Computed values

As measured, InF3 (R-3c) has a band gap of 8.2 eV. With r2SCAN0, we obtain for rhombohedral InF₃ [R-3c] a calculated smallest direct gap of 7.82 eV.
Measurements on AlTi2C (P63/mmc) find a shear modulus of 118.8 GPa (polycrystal, 298 K, resonant ultrasound spectroscopy), a Young's modulus of 277 GPa (polycrystal, ultrasonic speeds of sound) and a Poisson's ratio of 0.19. With HSE06+D3, we obtain for AlTi₂C MAX phase a shear modulus (isotropic average) of 145 GPa, a polycrystalline elastic modulus E of 338 GPa, an isotropic Poisson's ratio of 0.165, a c11 of 373 GPa, a c12 of 74.4 GPa and a c13 of 69.9 GPa.
With r²SCAN, we obtain for Ba4Ag3Ge20 [Pm-3n] a heat of formation of -0.30 eV atom⁻¹.
Calculations on rhombohedral KIO3 [R3m] with r2SCAN+D3 yield an electronic part of the relative permittivity (ε_el) of 3.55.
When Fe12PbO19 (P63/mmc) is measured, the saturation moment per atom is 0.581 μB (M-type hexaferrite). With r2SCAN+U, we obtain for M-type hexaferrite Fe₁₂PbO₁₉ a net magnetization of 0.62 μB/atom.
In experiments on Tl2S (R3), the band gap is 1.12 eV (anti-CdI2-type superstructure, optical absorption). Calculations on carlinite (Tl₂S) with r2SCANh yield a calculated band gap of 1.48 eV.
In the lab, YbB6 (Pm-3m) shows a = 4.147 Å (single crystal, nominal composition, not analysed). With HSE06+D3, we obtain for cubic YbB₆ [Pm-3m] a unit-cell parameter a of 4.093 Å.
In experiments on NaSb (P21/c), the band gap is 0.8 eV (monoclinic, approximate). Calculations on monoclinic NaSb [P2₁/c] with PBE yield a calculated smallest direct gap of 0.59 eV.